First-principles data

[SevenNet-l3i5+D3(BJ) (machine-learned potential)] C22H24S4 [P-1]: E_f = -0.08 eV per atom
[PET-OMat-S (machine-learned potential)] PtCdIn [P4/nmm]: E_f = -0.38 eV per atom
[vdW-DF-C09] IrLa4O7 [C2/m] (remark: doubtful: it includes the strain energy of another functional's geometry): E_f = -3.17 eV per atom
[PET-MAD-S 1.6 (machine-learned potential)] AlTi5Zn2 [I4/mmm]: E_f = -0.27 eV per atom
[PBEsol] NbO6ScSr2 [C2/m]: E_f = -3.26 eV per atom
[PET-OMat-S (machine-learned potential)] Ag2AuCu5 [Amm2]: E_f = 0.04 eV per atom
[LDA] S8Sn3Zr [Cm] (remark: doubtful: it includes the strain energy of another functional's geometry): E_f = -0.83 eV per atom
[LAK] PtY3Zn2 [P-3m1] (remark: doubtful: it includes the strain energy of another functional's geometry): E_f = -0.71 eV per atom
[r2SCAN] BaV4O6 [P4/mmm]: E_f = -2.62 eV per atom
[SG4] Hg3Se5TeZn3 [P3m1]: E_f = -0.33 eV per atom
[LDA] Bi2Ge2Te5 [Cm] (remark: doubtful: it includes the strain energy of another functional's geometry): E_f = -0.06 eV per atom; vs measured: Bi2Ge2Te5 (P-3m1): formation enthalpy = -210 kJ/mol (powder, 298 K, EMF of concentration cells)
[vdW-DF3-opt1] Au2Ta3V [P1] (remark: doubtful: it includes the strain energy of another functional's geometry): E_f = -0.06 eV per atom